First-principles data

Experimentally, AlAs (F-43m) has a density of 3.79 g/cm³ (298 K). With DFT (PBEsol), we obtain for AlAs [P63/mmc] a density of 3.865 g/cm³, a mean distance to the nearest neighbour of 2.446 Å, a lattice constant a of 4.237 Å, a lattice constant c of 5.634 Å and a mean distance from the As site to its 5 nearest neighbours of 2.594 Å. Calculations on ordered In0.5Al0.5P0.5As0.5 [Pmm2] with GW (G₀W₀@PBE) yield a theoretical band gap of 1.5 eV. Calculations on O9Pb3TiZr2 [Amm2] (at 6 GPa) with PET-MAD-S 1.6 (machine-learned potential) yield a volume of 13 Å³/atom. Calculations on CuSScSe [Pmm2] with DFT (PBEsol) yield a theoretical smallest direct gap of 1.595 eV. Calculations on O4TiV [Cmmm] (-0.5% [001] uniaxial strain) with PW91 yield a density of states within about 0.2 eV of the Fermi level of 0.464 states/eV per atom, a spin polarisation near the Fermi level of 94.86 % and a largest spin moment on one atom of 0.910 μB. With DFT (PBE), we obtain for Ge2PbS3 [P-3m1] a shear modulus (Hill average) of 40.61 GPa, a Young's modulus (Hill average) of 99.02 GPa, an elastic constant C11 of 107.4 GPa, an elastic constant C12 of 24.22 GPa, an elastic constant C13 of 41.24 GPa and an elastic constant C33 of 101.3 GPa. With rev-vdW-DF2, we obtain for ordered SnS0.5Se0.5 [Pmn2_1] a lattice constant a of 4.117 Å, a lattice constant b of 11.54 Å, a lattice constant c of 4.378 Å, a density of 5.566 g/cm³ and a mean distance to the nearest neighbour of 2.708 Å. With DFT-LDA, we obtain for ordered TiSe0.5S0.5 [Pmm2] (remark: doubtful) a density of states within about 0.2 eV of the Fermi level of 0.205 states/eV per atom. With PET-MAD-S 1.6 (machine-learned potential), we obtain for TiNbCuAl5 [P4/mmm] (+2% biaxial strain in the (001) plane) an energy relative to the unstrained cell of 9.500 meV/atom and a mean in-plane stress, positive in tension of 4.776 GPa. Calculations on Sc2Hf3C4O [R3m] with DFT (PBEsol) yield a density of states within about 0.2 eV of the Fermi level of 0.184 states/eV per atom. Calculations on Co3RuSi8 [R-3m] (+1.2% [1-100] uniaxial strain) with DFT (PBE) yield a mean transverse strain of -0.439 %. Calculations on CaCdHg6S8 [P-42m] with r2SCAN meta-GGA yield a theoretical band gap of 0.5 eV. Calculations on CrMoN2 [Cm] (+2.4% biaxial strain parallel to (100), zero out-of-plane strain) with DFT (PBEsol) (remark: doubtful: the cells may differ in a second way, such as a distortion that only some of them made, so their differences needn't come from the stated change) yield a mean distance to the nearest neighbour of 2.040 Å, a shortest distance from Mo to its first shell of neighbours of 2.084 Å and a longest distance from Mo to its first shell of neighbours of 2.210 Å. Calculations on Mg5HgSTe5 [Cm] with DFT (PBE) (remark: doubtful: it includes the strain energy of another functional's geometry) yield a formation energy of -0.8 eV/atom. Calculations on InPt6Zn [P4/mmm] with MACE-MPA-0 (machine-learned potential) yield a volume of 16 Å³/atom. Calculations on Ba2HfPbO6 [P4/mmm] with DFT (PBE) yield a volume of 16 Å³/atom. Calculations on wurtzite CdS [P6_3mc] (+2.25% shear, axes [0001] and [1-100]) with Stillinger-Weber (force field) yield an energy relative to the unstrained cell of 1.531 meV/atom and a shear stress of 0.882 GPa. When V2Zr (Fd-3m) is measured, the volume is 17.15 Å³/atom (diffraction). With optB88-vdW, we obtain for C15 V2Zr [Fd-3m] a volume of 17 Å³/atom. With DFT (PBE), we obtain for Rb3NaMg4F12 [Im-3m] a lattice constant a of 8.175 Å, a density of 3.675 g/cm³, a mean distance to the nearest neighbour of 2.211 Å, a shortest distance from Na to its first shell of neighbours of 2.848 Å and a longest distance from Na to its first shell of neighbours of 2.848 Å. With r2SCAN meta-GGA, we obtain for TaNbC2 [R-3m] a density of states within about 0.2 eV of the Fermi level of 0.320 states/eV per atom and a mean Fermi velocity of 7.869 10⁵ m/s. With PET-OMAD-S+D3(BJ) (machine-learned potential), we obtain for GeHf2O8Zr [Amm2] a volume of 11 Å³/atom. With SevenNet-l3i5 (machine-learned potential), we obtain for YRu3GaBi [P-6m2] a shear modulus (Hill average) of 33.89 GPa, a Young's modulus (Hill average) of 94.00 GPa, an elastic constant C11 of 162.4 GPa, an elastic constant C12 of 117.9 GPa, an elastic constant C13 of 115.4 GPa and an elastic constant C33 of 240.2 GPa. Calculations on Hf2P2S [P-3m1] with PET-OMAD-S+D3(BJ) (machine-learned potential) (remark: doubtful: it relaxed to a cell whose proportions differ from the given one's by over 8%) yield a lowest optical phonon at the zone centre (negative if imaginary) of -40.45 cm⁻¹. Calculations on ordered Al0.5Ga0.5N [P3m1] (-0.5% [1-100] uniaxial strain) with TASK yield a mean electron effective mass of 0.25 m_e. In the lab, MgO (Fm-3m) shows a volume of 9.35 Å³/atom (300 K, diffraction). With PET-MAD-S 1.6 (machine-learned potential), we obtain for wurtzite MgO a volume of 12 Å³/atom. With DFT (PBEsol), we obtain for As2CdGe [Aem2] an energy relative to the I-42d order of 30.40 meV/atom. With PET-OMat-S (machine-learned potential), we obtain for CoNi4Pd2Pt [P4mm] a volume of 13 Å³/atom. With DFT (PBEsol), we obtain for AlGa2N3 [P6_3mc] a lattice constant a of 3.158 Å, a lattice constant c of 15.38 Å, a density of 5.213 g/cm³ and a mean distance to the nearest neighbour of 1.919 Å. With DFT (PBEsol), we obtain for C3CrTa2 [Immm] a formation energy of -0.4 eV/atom. Calculations on ZrTa2NbN4 [Cmmm] with r2SCAN meta-GGA yield a formation energy of -1.3 eV/atom. With DFT (PBEsol), we obtain for Th2Zn17 [R-3m] a formation energy of -0.2 eV/atom. Calculations on Nb4WCN4 [R3m] with PET-OMat-S (machine-learned potential) yield a volume of 11 Å³/atom.